Computed values

Crystal	Space group	Case	observed	Method	Remark	Result
TaNb₃S₈	#44	4.5 GPa	-	GFN1-xTB (tight binding)	-	DOS near EF (about ±0.4 eV) 0.905 states/eV per atom
Ti5Co4Cu	P4/mmm	-	-	DFT (PBEsol)	-	unit cell dimension a 2.928 Å; c 15.04 Å; density 6.937 g/cm3; nearest-neighbor distance averaged over all atoms 2.546 Å
Ba₂CaTe₃	#164	-	-	RPA@r²SCAN	-	E_f -2.0 eV atom⁻¹
Cu₂RhCl₆	#148	-	-	optB88-vdW+U	-	DOS near EF (about ±0.2 eV) 0.806 states/eV per atom; spin polarization around the Fermi energy -56.24 %; largest atomic spin magnetic moment 0.315 μB
C₁₈H₁₂N₂Se₂	#5	-	-	rVV10	-	directionally averaged hole effective mass (harmonic mean) 2.454 m_e
Sn₄GeTe₅	#139	[001] axis strained by +3%, remaining dimensions unchanged	-	r2SCAN meta-GGA	-	strain energy 9.098 meV per atom; uniaxial stress (tension positive) 2.796 GPa
AuCuBr6	R-3	-	-	DFT (PBEsol)	-	theoretical VBM–CBM gap 0.0 eV
PbO₂	#141	-	PbO2 (plattnerite (tetragonal), P42/mnm): density = 9.4 g/cm³	HSE06 hybrid DFT	-	unit cell dimension a 4.200 Å; c 10.69 Å; density 8.428 g/cm3; nearest-neighbor distance averaged over all atoms 2.153 Å
V2RhPt	P4/mmm	-	-	SCAN+rVV10	doubtful: it includes the strain energy of another functional's geometry	E_f -0.6 eV atom⁻¹
Hf₂TiPd₂Ni₂Sb₄	#6	8 GPa	-	PET-OMat-S (machine-learned potential)	-	V/N 18 Å^3/atom
NpGa₂	#227	-	NpGa2 (P6/mmm): ordered moment = 2.39 μB (for Np, Mössbauer spectroscopy and magnetization)	HSEsol	-	DOS near EF (about ±0.2 eV) 0.383 states/eV per atom; spin polarization around the Fermi energy -10.61 %; largest atomic spin magnetic moment 3.822 μB
Nb₃W₂Mo₂	#166	-	-	HSE06 hybrid DFT	-	DOS near EF (about ±0.2 eV) 0.449 states/eV per atom